Within HSE06, Fe2Pb3Te2O12 (Cc, monoclinic) is found to have a net moment of 0.0 μB per atom. Within r2SCAN+rVV10, ZrMoAl6 (P4/mmm) is found to have a net moment of 0.0 μB per atom. Within r2SCAN+rVV10, MoCu2O4 (C2/c, monoclinic) is found to have an energy of formation of -1.4 eV per atom. CoNbB2 (Pnma, orthorhombic) was studied in PBEsol, where its bulk modulus equals 301 GPa. InRu5Hf4 (P4/mmm, tetragonal) was studied in r2SCAN, where its volume equals 17 Å³ per atom. Fe2Sr3O7 (I4/mmm, tetragonal) was studied in r2SCAN, where its shear modulus equals 81 GPa and its Young's modulus equals 204 GPa. The (105) surface of MgCu2O4 (I4_1/amd, tetragonal) was studied in r2SCAN+U+rVV10 (remark: may be polar), where its surface energy equals 1.2 J/m². Within the study of a defect (r2SCAN, against HSE06's band edges), a Mn-on-Ge substitution in Ba5Ge2N6 (C2/c, monoclinic) is found to have a defect's formation energy in mid-gap, under the growth that favours it of 0.00 eV and a defect's formation energy in mid-gap on its cheapest site, under the growth that favours it of 0.00 eV. Within r2SCAN+rVV10, the (001) surface of WO3 (P4/nmm, tetragonal) is found to have a semilocal electron affinity of 6.95 eV and a semilocal ionisation energy of 7.88 eV. As measured, WO3 (P21/c) has an electron affinity of 6.4 eV. Within the study of a defect (r2SCAN, against HSE06's band edges), F on O's site in SiO2 (Pm-3m) is found to have a defect's formation energy in mid-gap, under the growth that favours it of 1.31 eV. MgRbP (P4/nmm, tetragonal) was studied in the study of doping limits (r2SCAN, against HSE06's band edges), where its n-type doping limit below the conduction-band bottom equals 0.04 eV and its p-type doping limit above the valence-band top equals -0.27 eV. HfMgLa2O6 (R-3, rhombohedral) was studied in an estimate of Ce³⁺'s light (PBEsol ΔSCF and a learned potential's force constants), where its estimated Stokes shift of Ce³⁺ equals 0.31 eV and its estimated width of each of Ce³⁺'s two emission bands at 300 K equals 229 meV. Within r2SCAN+rVV10, MnAlCl6 (C2) is found to have an energy of formation of -1.6 eV per atom. Within r2SCAN, AlSr2O4 (I4/mmm, tetragonal) (remark: with most of the surface rearranged) is found to have a share of the equilibrium shape on {001} of 35.2 %. Within r2SCAN, the (101) surface of L10 FePt (P4/mmm) (remark: on (101), S next to Fe, H to Fe and Pt) is found to have an energy of H2S's fragments side by side in r2SCAN of -1.62 eV. Within r2SCAN, a P interstitial in Zr2BN (Cmcm, orthorhombic) is found to have a change of the cell's net moment with one P atom added of 0.00 μB. The (010) surface of In2IrBa (Cmcm, orthorhombic) was studied in r2SCAN, where its surface energy equals 0.7 J/m². Within r2SCAN, Pt4La4Sr (I4/m, tetragonal) is found to have a density of 8.53 g/cm³, an energy above competing phases of 31 meV/atom, a cohesive energy of 5.57 eV/atom and a states at Fermi level of 0.65 per eV per atom. Within the study of a defect (r2SCAN, against HSE06's band edges), a Zr-on-Cu substitution in ZnCu2SiTeSe3 (Cm, monoclinic) is found to have a defect's formation energy in mid-gap, under the growth that favours it of 3.80 eV. Within r2SCAN+U, CaCo3O(PO4)3 (P21/m) is found to have a volume of 12 Å³ per atom. The (101) surface of HfTi5C4 (C2/m) was studied in r2SCAN, where its surface energy equals 2.2 J/m². Within DD-RSH-CAM with spin-orbit coupling, RhSbTe (P2_13, cubic) is found to have a theoretical band gap of 0.5 eV. Within G0W0 from r2SCAN (with r2SCAN's spin-orbit coupling added), HfTeO5 (C2/c) is found to have a theoretical least direct gap by G0W0 with spin-orbit coupling of 4.73 eV and a theoretical excess of the least direct gap over the band gap by G0W0 with spin-orbit coupling of 0.14 eV. Within r2SCAN, MnCr3V6 (P2_1/m, monoclinic) is found to have an energy of formation of 0.0 eV per atom. Within RPBE, the (11-21) surface of hexagonal Pd2Ge (P-62m, hexagonal) is found to have an adsorption energy of NH3 by RPBE of -0.49 eV. Within r2SCAN, Ti2CAs (P6_3/mmc, hexagonal) is found to have a shear modulus of 79 GPa and a Young's modulus of 208 GPa. MgMn2P2O8 (P2_1/c, monoclinic) was studied in r2SCAN+U, where its net moment equals 0.0 μB per atom. Hg16Cd15AuO16Se16 (P1) was studied in HSE06, where its theoretical band gap equals 0.3 eV. MgPt3 (Pm-3m) was studied in PBEsol, where its bulk modulus equals 212 GPa. NiCd4In7Sn4As16 (I-4) was studied in r2SCAN+rVV10, where its volume equals 27 Å³ per atom. Within r2SCAN, the (101) surface of TaFeSi (Pnma) is found to have a surface energy of 2.9 J/m². AlHS (Pnnm, orthorhombic) was studied in r2SCAN+D4, where its net moment equals 0.0 μB per atom.